Within HSE06, CuCl (copper(I) chloride) (Fm3̄m, No. 225) is found to have a computed band-gap energy of 2.39 eV. Experiment gives CuCl (F-43m) a band gap of 3.4 eV.